DFT results

## calcium magnesium nitride [#164]
GW (G₀W₀@PBE) results
calculated band gap: 3.18 eV
lab value: band gap = 3.2 eV (trigonal P-3m1, powder, 300 K, diffuse reflectance)

## zinc-blende cadmium sulphide, -3.6% biaxial strain in the (001) plane, other dimensions held
revTPSS results
calculated band gap: 1.29 eV
lab value: unstrained CdS (zincblende, F-43m): band gap = 2.31 eV (direct)

## cubic strontium fluoride [#225], at 3 GPa
HSE06@PBE results
calculated band gap: 9.35 eV

## MgB2SnO6 [R-3]
HSE06@PBE results
calculated band gap: 5.75 eV